| compound | space group | case | theory | remark | result | expt. |
|---|---|---|---|---|---|---|
| SiSe2 (silicon diselenide) | P-3m1, trigonal | ε_biax = +0.75% in the (0001) plane | rVV10 | - | me* 0.29 m0 | - |
| MnTiTe4 | P-3m1, trigonal | under biaxial strain of +3% in the (0001) plane, other dimensions fixed | rev-vdW-DF2 | - | net magnetization 0.46 μB per atom | - |
| YKCs2Br6 | Fm-3m, cubic | ε_biax = +2.4% in the (001) plane | B3PW91 | - | theoretical band-gap energy 5.81 eV | - |
| Mg4ZnTe5 | R-3m | - | WC | - | formation enthalpy -0.68 eV/atom | - |
| LaY5Sb6 | C2/m | - | MS1 | - | N(E) within ~0.4 eV of EF 0.144 states/eV per atom | - |
| ZrGeW2Si2 | Amm2, orthorhombic | - | HSE06 | - | theoretical band-gap energy 0.00 eV | - |
| MnCaBaO4 | I4mm, tetragonal | fixed BaSrMnO4 cell | PBEsol | - | highest spin magnetic moment among all atomic sites 2.398 μB | - |
| CuPr2N3 | Immm, orthorhombic | - | r2SCAN | - | formation enthalpy -1.05 eV/atom | - |
| HgP2 | P63/mmc, hexagonal | - | rev-vdW-DF2 | - | average volume per atom 22.7 Å3/atom | - |
| IrB2 (iridium diboride) | Pmmn, orthorhombic | under an applied pressure of 5 GPa | r2SCAN | - | unit-cell parameter a 3.127 Å; unit-cell parameter b 4.510 Å; lattice constant c 4.006 Å; ρ 12.57 g/cc; mean NN distance 1.916 Å; minimum distance from Ir to its nearest neighbors 2.146 Å | - |
| PrNiSi | P4/nmm | - | HSE06 | - | net magnetization 0.82 μB per atom | - |
| CdBeGeO4 | I-4, tetragonal | - | r2SCAN | - | me* 0.33 m0 | - |
| B2 PdMn | Pm-3m, cubic | ε_biax = -2.4% in the (001) plane | HSE06 | not the ground state | average volume per atom 15.6 Å3/atom | unstrained PdMn (Pm-3m): volume 15.63 Å³/atom (diffraction) |
| VK2Cl3F | Immm, orthorhombic | AFM, alternating (001) planes | PBEsol | - | net magnetization 0.00 μB per atom | - |
| Fe5Ge | Cmmm, orthorhombic | - | LDA | - | N(E) within ~0.2 eV of EF 0.945 states/eV per atom; spin polarisation of the electronic states near the Fermi level -24.86 %; highest spin magnetic moment among all atomic sites 2.454 μB | - |
| Cu4PbCaO6 | P21/m, monoclinic | - | r2SCAN0 | doubtful: the k-points may have missed a band edge, or a crossing of bands | theoretical band-gap energy 0.78 eV | - |